Na2CaZrSi2O7F2 [P21/c], S on F's site, site 4e at 0.37 0.13 0.99; r²SCAN with HSE06 band edges (remark: further charges may be stable); emission FWHM at 300 K for electron capture in charge state 0: 0.71 eV
NiPtF2 [R-3m], (0001) surface, ending in F over Ni; r²SCAN+rVV10; electron work function: 6.5 eV
Sr3Te2Se [P-3m1], (10-11) surface, ending in half a plane of Se over Sr, from the bulk band edges; HSE06; electron affinity: 2.7 eV
W2NiB2 [Immm], (001) surface, ending in NiB2 over W and, on the other side, ending in W over W; r2SCAN; surface energy γ̄ (mean of top and bottom surfaces): 3.74 J/m^2; mean tensile surface stress τ (in-plane average): 3.7 N/m
diamond cubic Si [Fd-3m], Al on Si's site next to Sn on Si's site; r2SCAN; association energy for (Al_Si-Sn_Si)⁻¹ formed from Al_Si⁻¹ + Sn_Si⁰ (energy cost of separating the pair): -0.07 eV
GaN (gallium nitride), Fᵢ-S_N complex; HSE06 (remark: the host may rearrange around S_N–F_i(+2); F_i can rearrange into a lower defect); association energy for (S_N-Fᵢ)⁺² formed from S_N⁺¹ + Fᵢ⁺¹ (energy cost of separating the pair): 0.09 eV
NaTb(SO4)2·H2O [P3121], (11-20) surface, ending in 3 O over O2H2, from the bulk band edges; r2SCAN (remark: 4f levels left out); electron affinity: 1.6 eV
monoclinic aluminum niobate (010) surface, top layer AlNbO₄, then AlNbO₄, from the bulk band edges; HSE06; electron affinity: 3.0 eV
Si₂BAs (001) surface [I4̄2d], top layer half a plane of BAs, then 2 Si, from the bulk band edges; r2SCAN; electron affinity: 4.8 eV
Cd(NO3)(OH)·H2O [Pbca]; r²SCAN+rVV10; area-normalized exfoliation energy: 27.3 meV Å⁻²; energy cost per atom of exfoliating a layer: 41 meV atom⁻¹; rigid-layer exfoliation energy: 35.7 meV Å⁻²; monolayer E_vac − E_VBM: 7.75 eV; electron affinity of the monolayer: 3.78 eV
Li(NH3)BH4 [Pnma], C on N's site; r²SCAN+rVV10 with HSE06 band edges; zero-phonon line for hole capture in charge state -1: 5.18 eV; relaxation energy for hole capture in charge state -1: 1.75 eV; free-to-bound emission peak (radiative hole capture, initial q = -1): 3.43 eV; photoluminescence linewidth at 300 K for recombination of a valence-band hole with the defect in charge state -1: 1.03 eV
C₃H₅AgOS₂ [P2₁/c]; r²SCAN+rVV10; mean atomic volume: 12 Å^3/atom; vs measured: volume 12.36 Å³/atom (100 K, diffraction)
AgCdAlTe₃ [Cm], V_Te, site 2a at 0.5 0 0.26; HSE06; trap level E_t − E_v (+2/0): 0.16 eV; trap depth E_c − E_t (+2/0): 1.17 eV; trap level E_t − E_v (0/−1): 0.95 eV; trap depth E_c − E_t (0/−1): 0.38 eV; trap level E_t − E_v (−1/−2): 1.26 eV; trap depth E_c − E_t (−1/−2): 0.07 eV
MoFe2P12 [Pbcn]; r2SCAN; energy above the hull (EAH): 3 meV atom⁻¹; cohesive energy per atom: 4.07 eV atom⁻¹; ρ_calc: 4.45 g/cm3
ScInGe2O7 [C2/m], random alloy; r2SCAN; mean atomic volume: 13 Å^3/atom
alpha-magnesium antimonide (101̄1) surface, top layer Mg, then Sb, from the bulk band edges; r²SCAN+rVV10; electron affinity: 3.2 eV; vs measured: Mg3Sb2 (P-3m1): electron affinity 3 eV